Calculated properties

Calculations on cubic PdSe$_2$ with PET-MAD-S 1.6 (machine-learned potential) yield an atomic volume of 20 Å3/atom. When PdSe2 (Pbca) is measured, the volume is 21.20 Å³/atom (diffraction).
With DFT-PBE, we obtain for TiSe$_2$ (P4$_2$/nmc, No. 137) (under 2 GPa pressure) an atomic volume of 21 Å3/atom. As measured, TiSe2 (P-3m1) at ambient pressure has a volume of 21.80 Å³/atom (diffraction).
Calculations on BiLiCs$_2$Cl$_6$ (P4/mmm, No. 123) with PET-OMat-S (machine-learned potential) yield a formation energy of -1.7 eV per atom.
With DFT (r2SCAN), we obtain for C15b Laves phase SnCu$_4$Mg (uniaxial [110] strain of +1%) an electronic DOS in a window of about ±0.2 eV centered on the Fermi energy of 0.144 states/eV per atom, an energy relative to the unstrained structure of 0.667 meV per atom and a uniaxial stress (tension positive) of 1.628 GPa.
Calculations on InPS$_3$ (Immm, No. 71) with hybrid DFT (HSE06) yield a calculated band gap of 2.3 eV.
Calculations on Zn$_2$SeTe (P3m1, No. 156) with PET-OMat-S (machine-learned potential) yield a polycrystalline shear modulus in the Voigt-Reuss-Hill approximation of 22.60 GPa, a modulus of elasticity (Hill average) of 58.37 GPa, a C$_{11}$ of 79.10 GPa, a C$_{12}$ of 35.69 GPa, a C$_{13}$ of 23.75 GPa and a C$_{33}$ of 94.64 GPa.
With DFT-PBE, we obtain for CaLi$_2$Si (P4/mmm, No. 123) (33% unlike-species pairs, P4/mmm ordering) an atomic volume of 21 Å3/atom.
Calculations on Ta$_3$HfSi$_4$ (Pmm2, No. 25) with PET-OMat-S (machine-learned potential) yield an atomic volume of 17 Å3/atom.
Calculations on Pt$_2$CoFe$_3$ (P3m1, No. 156) with EAM (force field) yield an atomic volume of 13 Å3/atom.
Calculations on SiGe$_3$N$_4$O$_2$ (P1, No. 1) (uniaxial [010] strain of +1.6%) with GW (G0W0 from PBEsol) yield a calculated direct gap E$_g$,dir of 4.955 eV.
With DFT-PBEsol, we obtain for scheelite-type AgTcO4 (I41/a) (+1% uniaxial strain along [001]) an electron effective mass m* of 1.03 m_0.
Calculations on VHoB$_4$ (Pbam, No. 55) with DFT-PBE yield an atomic volume of 10 Å3/atom.
With DFT-PBE, we obtain for ZnCd$_2$MgO$_4$ (P3m1, No. 156) an atomic volume of 15 Å3/atom.
Calculations on CdPb$_2$Se$_3$ (P$\bar{3}$m1, No. 164) with DFT-PBE yield an elastic Debye temperature θ$_D$ of 178.9 K.
With PBE0@PBE, we obtain for Li2BiSbO6 (R3) (+1.6% biaxial strain in the (0001) plane) a calculated direct gap E$_g$,dir of 3.824 eV.
With PET-OMat-S (machine-learned potential), we obtain for GeAs$_2$S$_2$Te$_2$ (I$\bar{4}$m2, No. 119) a formation energy of 0.1 eV per atom.